{"compound": "CuCaBa", "space_group": "P4/nmm", "method": "hybrid DFT (HSE06)", "volume [Å³/atom]": 35.1}
{"compound": "MnTe2", "space_group": "P-3m1", "experiment": "MnTe2 (Pa-3): volume 27.89 Å³/atom (diffraction)", "method": "BEEF-vdW", "volume [Å³/atom]": 27.5}